First-principles data

Calculations on monoclinic Hf3SnO8 (P2) with r2SCAN, with faces that a learned potential relaxed and DFT didn't yield a formation energy of a 5 nm nanoparticle from MLIP-relaxed slabs (no DFT relaxation) of -3.116 eV atom⁻¹. Calculations on monoclinic ordered Sr0.75Ca0.25HfO3 (Pm) with DFT-r2SCAN yield a computed energy band gap of 4.82 eV. With r2SCAN+rVV10, we obtain for ZnInAlTe4 (I-4) a magnetic moment of 0.00 μB/atom. With DFT-r2SCAN, we obtain for cubic PdSnSe (P213) a modulus of rigidity (G) of 42 GPa and a Young's modulus of 110 GPa. Calculations on an O-site vacancy in orthorhombic barium metatitanate with r2SCAN, against HSE06's band edges yield a depth of the deepest CTL from the closest band edge of 0.32 eV. Calculations on monoclinic Ga2Al4O9 (C2/m) with DFT-HSE06 yield a computed minimum vertical gap between the valence and conduction bands of 5.65 eV, a crystallographic density Dx of 4.48 g/cm3 and an energy above the lowest-energy combination of other phases of 9 meV/atom. Calculations on tetragonal ZnIn2GeN4 (I-42m) with DFT-r2SCAN yield a bulk modulus of 159 GPa. With the study of a defect (r2SCAN+rVV10, against HSE06's band edges), we obtain for interstitial Se in BiSbTe3 (P2/m) an E_f(defect) at EF = (EV + EC)/2 for the most favorable chemical potentials of 1.53 eV and a midgap interstitial formation energy E_form relative to the elemental phase of 1.16 eV. With DFT-HSE06, we obtain for monoclinic LuVO4 (lutetium vanadate) (C2/m) a volume of 14.6 Å^3/atom. Measurements on LuVO4 (I41/amd) find a volume of 12.80 Å³/atom (298 K, diffraction). With r2SCAN+rVV10, we obtain for the orthorhombic YPdGa2(112) surface (Cmcm) an E_vac − EF of 4.03 eV. Calculations on rhombohedral In6WO12 (R-3) with DFT-PBEsol yield a formation energy per atom of -1.75 eV atom⁻¹. Calculations on tetragonal TaNb8 (I4/mmm) with DFT-r2SCAN yield a volume of 18.0 Å^3/atom.